Sn2LaKO6 in Pmn21 by DFT (r2SCAN) → electronic permittivity by r2SCAN 4.25
NbSr2O3N in Immm by DFT (r2SCAN) → electronic permittivity by r2SCAN 6.30
ZnBa2N2 in I4/mmm by DFT (r2SCAN) → electronic permittivity by r2SCAN 6.44
AgYS2 in P-3m1 by DFT (r2SCAN) → electronic permittivity by r2SCAN 7.54
TiBiSbO6 in P312 by DFT (r2SCAN) → electronic permittivity by r2SCAN 5.41
Mo2CF2 in P-3m1 by DFT (r2SCAN) → electronic permittivity by r2SCAN 27.85
PbHfO3 in Pbam by DFT (r2SCAN) → electronic permittivity by r2SCAN 5.54
rocksalt ScN by DFT (r2SCAN) → electronic permittivity by r2SCAN 10.27; vs experiment: ScN (Fm-3m): electronic permittivity = 8.3 (film, spectroscopic ellipsometry)
γ-Li3PS4 by DFT (r2SCAN) → electronic permittivity by r2SCAN 3.87
Rb2AgAsCl6 in Fm-3m by DFT (r2SCAN) → electronic permittivity by r2SCAN 4.27
MoTe2 in R3m by DFT (r2SCAN) → electronic permittivity by r2SCAN 17.33; vs experiment: MoTe2 (2H, P63/mmc): electronic permittivity = 8.4 (along c, 77 K, derived from reflectance at 1.6 um, liquid-nitrogen temperature)
Ca2AlTaO6 in R-3 by DFT (r2SCAN) → electronic permittivity by r2SCAN 4.00